Computed values

formula; symmetry; case; theory; atomic volume [Å^3/atom]; expt.
CdZnSn4O10; Amm2; -1% biaxial strain in the (010) plane; MACE-MPA-0 (machine-learned potential); 14.0; -
NaCuO; I4/mmm; -; LDA; 14.2; volume = 15.27 Å³/atom (diffraction)
Fe2Co2PtNi3; P4mm; -2% uniaxial strain along [001]; MACE-MPA-0 (machine-learned potential); 11.9; -
ordered Ta0.5Nb0.5Co2; F-43m; -; PET-OMat-S (machine-learned potential); 12.6; -
cubic strontium titanate; Pm-3m; -0.8% uniaxial strain parallel to [110]; LDA; 11.4; unstrained SrTiO3 (Pm-3m): volume = 11.85 Å³/atom (diffraction)
4H-zinc sulfide; P6_3mc; initially P63mc, polymorph 1; PBE; 20.2; volume = 19.81 Å³/atom (4-layer polytype, diffraction)
WGeSi; I4mm; +3% isotropic strain within the (001) plane; PBE; 15.2; -
Sr2HfFeO6; Fm-3m; -1.6% isotropic strain within the (001) plane; r²SCAN; 11.8; -
ordered Si0.5Ge0.5; Pm; -; r²SCAN; 21.4; -
silver selenide; P2_1/c; -; PBE; 21.8; Ag2Se (P212121): volume = 19.86 Å³/atom (290 K, diffraction)
HfWN2; P-6m2; +2.4% isotropic strain within the (0001) plane; SevenNet-0 (machine-learned potential); 10.6; -
In4GaSc3N8; P3m1; -; revTPSS; 14.9; -
ordered NbAs0.25P0.75; C2; -; PBE; 16.5; -
NiAl4; I4/mmm; -; PBEsol; 14.4; -
ScAlO3; R3c; -; SevenNet-0+D3(BJ) (machine-learned potential); 9.8; ScAlO3 (Pnma): volume = 9.30 Å³/atom (293 K, diffraction)
In2Ga3P2As3; Imm2; -; PBEsol; 23.7; -